First-principles data

DFT (PBE) gives KCuO (space group F-43m) a lowest zone-centre optic mode frequency (negative when imaginary) of -111.6 cm⁻¹.
DFT (PBE) gives scheelite-type NaO4I (space group I41/a) (at 12 GPa) a relative volume variation of -20.96 %.
DFT (PBEsol) predicts that MnCrC2 (space group Amm2) has a mean atomic volume of 8 Å^3/atom.
DFT (PBE) gives HfSiC2 (space group R3m) (remark: doubtful) a unit-cell parameter c of 16.82 angstrom.
DFT-LDA gives Ga5BP6 (space group #8) (remark: doubtful: it includes the strain energy of another functional's geometry) a formation energy per atom of -0.3 eV atom⁻¹.
RPBE predicts that WMoSeTe3 (space group #6) has a density of electronic states g(E) within roughly 0.4 eV on either side of the Fermi level of 0.327 states/eV per atom.
DFT-LDA gives Hf4Ta3 (space group #44) (at 12 GPa) a distance from hafnium to the furthest atom in its first coordination sphere of 3.057 angstrom and a relative volume variation of -6.931 %.
DFT (PBE) gives In5Ga3S8 (space group #5) (remark: doubtful: it includes the strain energy of another functional's geometry) a formation energy per atom of -0.4 eV atom⁻¹.
r2SCAN meta-GGA predicts that MoN (molybdenum mononitride) (space group #194) (-2.4% biaxial strain in the (0001) plane) has a strain perpendicular to the (0001) plane of 1.378 %.
DFT (PBEsol) gives IrNiSi4 (space group #166) (at 2.5 GPa) a density of electronic states g(E) within roughly 0.2 eV on either side of the Fermi level of 0.216 states/eV per atom.
HSE06 hybrid DFT predicts that a two-dimensional crystal of Sn2SSe has a calculated bandgap of 1.4 eV.
PBE+D4 gives CdMgSSe (space group P3m1) (+0.5% uniaxial strain along [1-100]) an average electron effective mass of 0.16 m_0.
DFT (PBE) predicts that Fe3Ag2Co3Ga2 (space group #99) has a calculated bandgap of 0.0 eV.
PET-OMAD-S (machine-learned potential) gives hexagonal GST124 (remark: doubtful: it includes the strain energy of another functional's geometry) a structural energy difference relative to the R3m form of 88.63 meV per atom.
DFT (PBE) predicts that HfZrO4 (HZO) (space group #65) (+1.6% uniaxial strain along [001]) has an ε∞ (isotropic average) of 4.818 and a direction-averaged n(0) of 2.195.
DFT (PBEsol) gives W3MoO12 (space group Pmm2) (-3% biaxial strain in the (001) plane) a unit-cell parameter a of 5.160 angstrom, a unit-cell parameter b of 10.32 angstrom, a unit-cell parameter c of 4.083 angstrom, a crystal density of 6.409 g/cm³, an average nearest-neighbor distance of 1.799 angstrom and a shortest Mo nearest-neighbour distance of 1.706 angstrom.
SevenNet-l3i5 (machine-learned potential) gives MgO (space group Fm-3m) a formation energy per atom of -2.7 eV atom⁻¹. In the lab, it shows a formation enthalpy of -601.7 kJ/mol (NaCl type, 298 K).
r2SCAN meta-GGA gives VSiC2 (space group #186) a density of electronic states g(E) within roughly 0.2 eV on either side of the Fermi level of 0.482 states/eV per atom.
DFT (PBEsol) predicts that Ge3Si5 (space group Cm) (+1.5% uniaxial strain along [100]) has an elastic strain energy of 2.327 meV per atom and a σ_uniaxial (tensile > 0) of 2.362 GPa.
HSE06@PBE predicts that KBe2BO3F2 (space group #155) (at 10 GPa) has a calculated min. direct gap of 10.22 eV. Experiment gives KBe2BO3F2 (R32) at ambient pressure an optical gap of 8.43 eV (UV absorption edge).
PBE+D3(BJ) predicts that HfZrNbS6 (space group #156) has a unit-cell parameter a of 3.520 angstrom, a unit-cell parameter c of 17.17 angstrom, a crystal density of 5.002 g/cm³, an average nearest-neighbor distance of 2.520 angstrom, a shortest Hf nearest-neighbour distance of 2.519 angstrom and a distance from hafnium to the furthest atom in its first coordination sphere of 2.521 angstrom.
DFT (PBEsol) gives PtCo3Ge2Si2 (space group Pm) a formation energy per atom of -0.5 eV atom⁻¹.
MACE-MPA-0 (machine-learned potential) gives Pt3Cd3Ga2 (space group #25) (remark: without LO-TO splitting) a highest optical phonon frequency at Γ of 252 cm⁻¹.
DFT (PBE) predicts that BaPbOS (space group #160) (-1% uniaxial strain along [0001]) has a unit-cell parameter a of 4.130 angstrom, a unit-cell parameter c of 20.26 angstrom, a crystal density of 6.533 g/cm³, an average nearest-neighbor distance of 2.770 angstrom, a shortest Pb nearest-neighbour distance of 2.880 angstrom and a distance from lead to the furthest atom in its first coordination sphere of 2.941 angstrom.
r2SCAN meta-GGA predicts that NbNiAl2 (space group I-4m2) (+1.5% shear strain between [110] and [001]) has a density of electronic states g(E) within roughly 0.2 eV on either side of the Fermi level of 0.822 states/eV per atom, an avg. Fermi velocity vF of 3.078 10⁵ m/s, an elastic strain energy of 0.485 meV per atom and a shear component of the stress tensor of 0.734 GPa.
PET-MAD-S 1.6+D3(BJ) (machine-learned potential) gives YSc2InN4 (space group #160) a lowest zone-centre optic mode frequency (negative when imaginary) of 108.7 cm⁻¹.
DFT-LDA predicts that TiMo2ReS8 (space group #156) has a largest atomic spin magnetic moment of 0.383 μ_B.
PET-MAD-S 1.6 (machine-learned potential) predicts that In4GaN5 (space group #166) has an elastic stiffness coefficient c44 of 95.93 GPa, a Hill-averaged Poisson ratio of 0.301, a polycrystalline longitudinal sound velocity of 6.158 km s⁻¹, a vt (polycrystal) of 3.287 km s⁻¹ and an elastic Debye temperature θD of 478.2 K.
DFT (PBEsol) predicts that SiGe (space group #194) (-2.4% uniaxial strain along [11-20]) has an elastic strain energy of 5.963 meV per atom and a σ_uniaxial (tensile > 0) of -3.730 GPa.
r²SCAN+D3(BJ) predicts that InGa3S4 (space group #156) (+2% biaxial strain in the (0001) plane) has an average electron effective mass of 0.20 m_0.
DFT (PBE) predicts that a sheet of MoWS4 (+1.5% uniaxial strain in its plane, at right angles to a shortest lattice vector) has an electron affinity (EA) of 4.2 eV.
SevenNet-0 (machine-learned potential) predicts that CaF2 (calcium fluoride) (space group #225) has a bulk elastic modulus of 74 GPa. Experimentally, CaF2 (Fm-3m) has a bulk modulus of 84.5 GPa (fluorite, 298 K, adiabatic, from single-crystal elastic constants, pulse ultrasonic).